First-principles data

compound; symmetry; case; functional; V/N [Å^3/atom]; experimental value
cubic CaCu4In; F-43m; -; mBEEF; 15.7; -
monoclinic TiPtS2Se2; C2/m; -; LDA; 19.2; -
MgSb2F12; P-1; -; PET-MAD-S 1.6+D3(BJ) (machine-learned potential); 12.9; -
CdGaSbTe; R3m; -; LDA; 30.2; -
trigonal ZnSe (zinc selenide); P3m1; +2% biaxial strain in the (0001) plane; vdW-DF-cx; 24.1; unstrained ZnSe (F-43m): volume = 22.76 Å³/atom (diffraction)
cubic Rb2LiAsF6; Fm-3m; -; r2SCAN; 14.6; -
monoclinic HfPt; P2_1/m; -; MACE-MPA-0 (machine-learned potential); 18.9; HfPt (Pm-3m): volume = 16.85 Å³/atom (diffraction)
monoclinic Cu2GeS3; Cc; +1.6% uniaxial strain along [001]; r2SCAN+D3(BJ); 18.1; -